Rh3Co4Ni (Pm)
functional: SOGGA
near-Fermi-level density of states (DOS, window half-width ≈ 0.2 eV): 1.415 states/eV per atom
spin polarization around the Fermi energy: -18.71 %
largest local magnetic moment (spin contribution): 1.811 μB

ScVSb (I4/mmm)
functional: DFT (PBEsol)
remark: without LO-TO splitting
top zone-centre optical mode: 275 1/cm

C10H8Cl2CuI2N2 (P-1)
functional: HSEsol
remark: doubtful
CBM effective mass: 2.90 m_0

KInP2S7 (C2), 2 GPa
functional: DFT-LDA
harmonic mean of the directional hole effective masses: 0.960 m_0

Sc2GeO5 (C2/c), -1% uniaxial strain along [010]
functional: r2SCAN meta-GGA
remark: doubtful
harmonic mean of the directional hole effective masses: 2.874 m_0

W7Co6 (R-3m), +2.4% (10-10) biaxial strain, out-of-plane dimension fixed
functional: HSEsol
calculated band gap: 0.0 eV

Sn4C5 (C2/m)
functional: SevenNet-l3i5 (machine-learned potential)
volume per atom: 15 Å3/atom

Sc3AlSe3S3 (R3)
functional: DFT-LDA
remark: doubtful: it includes the strain energy of another functional's geometry
ΔEf: -1.6 eV per atom

CaPbSn2O6 (Pmm2)
functional: WC
remark: doubtful: it includes the strain energy of another functional's geometry
ΔEf: -1.8 eV per atom

MoCoSi (Pnma)
functional: HSEsol+SOC
calculated band gap: 0.0 eV

MgHf2B6 (P6/mmm)
functional: PET-OMat-S (machine-learned potential)
single-crystal elastic constant C44: 190.3 GPa
Poisson's ratio (Hill): 0.139
polycrystalline longitudinal sound velocity: 7.630 km s⁻¹
polycrystalline transverse sound velocity: 4.940 km s⁻¹
ΘD (elastic): 752.2 K

WMoIrCu (Pmm2), uniaxial [010] strain of +2%
functional: PET-OMat-S (machine-learned potential)
volume per atom: 15 Å3/atom

ZnCdSn2O6 (R3)
functional: DFT (PBEsol)
harmonic mean of the directional hole effective masses: 2.061 m_0

Ga3AlAs3Sb (R3m), (0001)-plane biaxial strain: +2.4%
functional: B3PW91
calculated band gap: 0.9 eV

CdCN2 (R-3m)
functional: MACE-MPA-0 (machine-learned potential)
isotropic shear modulus μ (Hill approximation): 23.21 GPa
Hill-averaged Young's modulus: 64.10 GPa
single-crystal elastic constant C11: 102.0 GPa
single-crystal elastic constant C12: 62.43 GPa
single-crystal elastic constant C13: 77.15 GPa
single-crystal elastic constant C33: 237.0 GPa

RuCo4Ni3 (Pmm2)
functional: SevenNet-0 (machine-learned potential)
isotropic shear modulus μ (Hill approximation): 64.87 GPa
Hill-averaged Young's modulus: 178.2 GPa
Poisson's ratio (Hill): 0.374
polycrystalline longitudinal sound velocity: 5.823 km s⁻¹
polycrystalline transverse sound velocity: 2.614 km s⁻¹
ΘD (elastic): 392.2 K

K2WCl4I2 (I4/mmm)
functional: DFT-LDA
remark: without LO-TO splitting
top zone-centre optical mode: 348 1/cm

Fe5Te8 (C2/m), constrained to the V5Te8 lattice
functional: DFT (PBEsol)
average nearest-neighbor distance: 2.579 angstrom
mean first-shell distance at the Fe site: 2.766 angstrom

TiNiAgAl (F-43m)
functional: DFT-LDA
near-Fermi-level density of states (DOS, window half-width ≈ 0.2 eV): 0.504 states/eV per atom
mean carrier speed at the Fermi energy: 2.189 10⁵ m/s

C26H10N4 (P-1), 8 GPa
functional: PET-OMat-S+D3(BJ) (machine-learned potential)
volume per atom: 8 Å3/atom
experimental value: C26H10N4 (P-1) at ambient pressure: volume = 12.45 Å³/atom (100 K, diffraction)

MgTaAg6 (P4/mmm)
functional: DFT (PBEsol)
volume per atom: 17 Å3/atom

Ba2LaSbO6 (Fm-3m)
functional: r2SCAN meta-GGA
remark: doubtful
harmonic mean of the directional hole effective masses: 1.714 m_0

Na4BiCo3O8 (R-3m)
functional: r2SCAN meta-GGA
largest local magnetic moment (spin contribution): 2.830 μB

C12H8AgN5O3 (C2), at 4 GPa
functional: r2SCAN+D3(BJ)
remark: doubtful
harmonic mean of the directional hole effective masses: 3.917 m_0